With MACE-MPA-0 (machine-learned potential), we obtain for Rh6CoNi (Pmma) (2:2 superlattice) a formation energy of 0.04 eV per atom.
Calculations on TiGaRuIr (F-43m) (1 + 1 superlattice) with optB86b-vdW (remark: doubtful: it includes the strain energy of another functional's geometry) yield a formation energy of -0.79 eV per atom.
Calculations on Cu2TlInSe4 (P2221) (2:2 superlattice) with r2SCAN meta-GGA yield a volume of 25.1 Å³ per atom.
With MACE-MPA-0 (machine-learned potential), we obtain for BaCuSi2 (Cmcm) a formation energy of -0.27 eV per atom.
Calculations on Co2CuSn (Amm2) with PBEsol+DMFT yield a largest lasting moment of a d shell in the paramagnet of 0.569 μB, a largest instantaneous moment of a d shell of 1.495 μB and a mass enhancement of the quasiparticles of 1.908.
With MACE-MPA-0 (machine-learned potential), we obtain for ordered Sr0.5Ca0.5Mg2InO (P4/mmm) (1:1 superlattice) a volume of 20.1 Å³ per atom.
With GGA-PBEsol, we obtain for CoNi3Al2 (Cm) a formation energy of -0.34 eV per atom.
Calculations on BaEuZn4Si3Ge (Cm) (2:2 superlattice) with GGA-PBEsol yield a formation energy of -0.39 eV per atom.
Calculations on L12 Ni3Mn with HSE06 hybrid DFT (remark: doubtful: it includes the strain energy of another functional's geometry) yield a formation energy of -0.21 eV per atom.
Calculations on germanium disulfide (GeS2) (I-42d) with r2SCAN meta-GGA yield a volume of 24.1 Å³ per atom. In experiments on it, the volume is 22.88 Å³/atom (diffraction).
With HSE06 hybrid DFT, we obtain for Cd2TaN3 (Cmc21) an electron effective mass of 0.53 electron masses.
With PET-OMat-S (machine-learned potential), we obtain for BeMgCdSSe2 (Pmn21) (2 + 2 superlattice) a bulk modulus of 56 GPa.
With GGA-PBEsol, we obtain for AuAlZn (P4/mmm) (2:2 superlattice) a density of states within about 0.4 eV of the Fermi level of 0.331 states/eV per atom.
With TASK, we obtain for IrFe2Co2Ni (P2) (1:1 superlattice) a theoretical band gap of 0.00 eV.
With TASK, we obtain for Sc4Au2ZnAl (R-3m) a density of states within about 0.4 eV of the Fermi level of 0.578 states/eV per atom.
With PET-MAD-S 1.6 (machine-learned potential), we obtain for Hf4GaGe (P4/mbm) (2:2 superlattice) a shear modulus (Hill average) of 73.98 GPa, a Young's modulus (Hill average) of 181.7 GPa, a Poisson's ratio (Hill average) of 0.228, a longitudinal speed of sound in a polycrystal of 4.136 km/s, a transverse speed of sound in a polycrystal of 2.455 km/s and an elastic Debye temperature of 301.7 K.
Calculations on SrPdAu4 (P-6m2) with rSCAN yield a density of states within about 0.4 eV of the Fermi level of 0.268 states/eV per atom.
With MVS, we obtain for SnSeS (P3m1) (2:2 superlattice) an electron effective mass of 0.39 electron masses.
Calculations on Au4AgIn (Cmmm) with HSE12s yield a density of states within about 0.4 eV of the Fermi level of 0.239 states/eV per atom.
Calculations on GeO2 (I41/amd) with GGA-PBEsol yield a mean electronic relative permittivity of 4.038, a long-wavelength refractive index (mean over directions) of 2.010 and a birefringence (extraordinary less ordinary index) of 0.014. Experiment gives GeO2 (P42/mnm) an electronic permittivity of 4.4 (along c). Experiment gives GeO2 (amorphous) a refractive index of 1.607 (at 589 nm). Experiment gives GeO2 (hexagonal, P3121) a size of the birefringence of 0.04.
Calculations on BaMgPb (Pnma) with GGA-PBEsol yield a formation energy of -0.52 eV per atom.
With HSE06 hybrid DFT, we obtain for ordered Hf0.5Ti0.5Nb2 (C2/m) (2:2 superlattice) (remark: doubtful: the cells may differ in a second way, such as a distortion that only some of them made, so their differences needn't come from the stated change) a density of states within about 0.4 eV of the Fermi level of 0.935 states/eV per atom.
With GGA-PBEsol, we obtain for TiVB2 (P21/m) (4:4 superlattice) a volume of 9.6 Å³ per atom.
Calculations on CoZnGe (Amm2) with rMS-RPBEl (remark: doubtful: it includes the strain energy of another functional's geometry) yield a formation energy of -0.09 eV per atom.
Calculations on a nanosheet of CaTlSCl (two monolayers stacked with a 180° twist, thallium above sulfur) with rev-vdW-DF2 yield a theoretical smallest direct gap of 1.051 eV.
With r2SCAN meta-GGA, we obtain for PtAg3 (Pm-3m) a reflectance at 589 nm of 60.65 %, a refractive index at 589 nm of 1.841, an extinction coefficient at 589 nm of 3.262 and an extinction coefficient at 193 nm of 1.339.
With r2SCAN meta-GGA, we obtain for Rh3Fe (P63/mmc) (remark: doubtful) a volume of 13.5 Å³ per atom.
With r2SCAN-L, we obtain for Mg2CrMoN4 (P-6m2) (1:1 superlattice) a volume of 9.2 Å³ per atom.
Calculations on TiFe4Zn (F-43m) with PBEsol+DMFT yield a largest lasting moment of a d shell in the paramagnet of 0.912 μB, a largest instantaneous moment of a d shell of 1.958 μB and a mass enhancement of the quasiparticles of 2.282.
Calculations on scheelite-type BaMoO4 (I41/a) with GGA-PBEsol yield a theoretical band gap of 4.06 eV. In the lab, it shows an optical gap of 4.43 eV (at an unstated temperature, by optical absorption, on a single crystal).
Calculations on a nanosheet of PbZnSeTe (two monolayers stacked with a 180° twist, selenium above tellurium) with PET-OMAD-S+D3(BJ) (machine-learned potential) yield a binding energy of the two layers of 0.300 J/m².
Calculations on LuScCu2Si2 (P-6m2) (2:2 superlattice) with SevenNet-0 (machine-learned potential) yield a shear modulus (Hill average) of 37.17 GPa, a Young's modulus (Hill average) of 98.94 GPa, a Poisson's ratio (Hill average) of 0.331, a longitudinal speed of sound in a polycrystal of 4.699 km/s, a transverse speed of sound in a polycrystal of 2.362 km/s and an elastic Debye temperature of 308.2 K.